Calculated properties

As measured, Al (Fm-3m) at ambient pressure has a volume of 16.60 Å³/atom (diffraction). When hcp Al (P63/mmc) (at 5 GPa) is calculated with SevenNet-0 (machine-learned potential), the volume is 15.6 Å³/atom.